Ti3SnO8 (P2) / r2SCAN / volume: 10.7 Å³/atom
Ba2S3 (I41md) / HSEsol / volume: 27.8 Å³/atom
TaV2C (Cmcm) / r2SCAN / volume: 11.8 Å³/atom
Ba2SrO3 (P-3m1) / r2SCAN / volume: 19.9 Å³/atom
La4Rh2Au (I-42d) / r2SCAN / volume: 27.2 Å³/atom
BiMgNi2O6 (R3) / r2SCAN+rVV10 / volume: 10.5 Å³/atom
CaMoN3 (C2/m) / r2SCAN / volume: 14.0 Å³/atom
Sc5Si3 (P63/mcm) / r2SCAN / volume: 19.6 Å³/atom
ZrTi2Sb (Cmcm) / r2SCAN / volume: 20.0 Å³/atom
CaLa2Bi2 (P4/mbm) / r2SCAN / volume: 34.3 Å³/atom
Sr2LaSi4 (Immm) / r2SCAN / volume: 24.8 Å³/atom
wurtzite-derived Mg2SbN3 / r2SCAN / volume: 13.5 Å³/atom
Zr2S (P63/mmc) / r2SCAN / volume: 20.4 Å³/atom
Hf2ZnN (P63/mmc) / r2SCAN / volume: 15.5 Å³/atom
FeCo8 (I4/mmm) / r2SCAN / volume: 10.9 Å³/atom
HgNb6Te8 (P-3) / r2SCAN / volume: 24.8 Å³/atom
Y5Ge3 (P63/mcm) / r2SCAN / volume: 25.2 Å³/atom
Ga3AlN4 (Pm) / r2SCAN+rVV10 / volume: 11.1 Å³/atom
BaAs2P (C2/m) / r2SCAN / volume: 27.2 Å³/atom
Ba2CaP2 (Cmcm) / r2SCAN+rVV10 / volume: 33.0 Å³/atom
MoGe (P213) / r2SCAN / volume: 15.3 Å³/atom
CrGe2 (I4/mmm), spin-paired calculation / r2SCAN / volume: 13.6 Å³/atom
SrMnO3 (Pm-3m) / r2SCAN / volume: 10.9 Å³/atom [observed: SrMnO3 (P63/mmc): volume = 11.64 Å³/atom (diffraction)]
Nb4Sn3 (I-43d) / r2SCAN / volume: 20.3 Å³/atom